We ran r2SCAN+rVV10 on CsNbB2O6 [No. 31] and found that its formation energy is -2.75 eV per atom. We ran r2SCAN+rVV10, for the best-conducting or the mean polarisation on Be3TiN3 [No. 187] and found that its photon energy at which transitions between bands give an ε2 of 1 for the best-conducting or the mean polarisation is 1.75 eV. When Na2WO4 [No. 227] is calculated with PBE0, the volume is 13.7 Å³ per atom. When it is measured, the volume is 13.59 Å³/atom (298 K, diffraction). We ran LDA on Cs2Mg4In2P3 [I4/mmm] and found that its density is 3.70 g/cm³ and its states at Fermi level is 0.26 per eV per atom. We ran r2SCAN on Na2Zn2O3 [No. 14] and found that its volume is 12.7 Å³ per atom. In experiments on it, the volume is 12.91 Å³/atom (diffraction). When NaLi2NbSe4 [No. 2] is calculated with r2SCAN+rVV10, the volume is 21.7 Å³ per atom. When BiGaO3 [No. 7] is calculated with r2SCAN, the electronic permittivity is 5.04, the lowest optical vibration at Γ is 54 cm⁻¹, the highest vibration at Γ, with the longitudinal shift is 721 cm⁻¹ and the mean frequency of the polar vibrations is 90 cm⁻¹. We ran a calculation of masses (PBEsol's bands fitted to HSE06's, without spin-orbit coupling) on Sr2BeSb2 [No. 72] and found that its assured density-of-states mass of the electrons in HSE06 is 0.76 mₑ. When Cs4MgI6 [R-3c] is calculated with r2SCAN, the formation energy is -1.64 eV per atom. We ran a learned potential, harmonic, on a structure that the potential relaxed and DFT didn't on Na2LiPS4 [No. 121] and found that its lowest optical phonon at Γ (negative if imaginary) by a learned potential is 77 cm⁻¹, its highest phonon at Γ without the LO shift by a learned potential is 559 cm⁻¹, its lowest phonon among the waves that double the cell (negative if imaginary) by a learned potential is 8 cm⁻¹, its most imaginary phonon (negative, or 0 if there is none) by a learned potential is 0 cm⁻¹, its top of the phonon spectrum by a learned potential is 591 cm⁻¹ and its mean phonon frequency by a learned potential is 240 cm⁻¹. When CsCdBi [No. 194] is calculated with r2SCAN+rVV10, the volume is 42.2 Å³ per atom. We ran r2SCAN+rVV10 on Ag2LuScO4 [No. 166] and found that its formation energy is -2.50 eV per atom.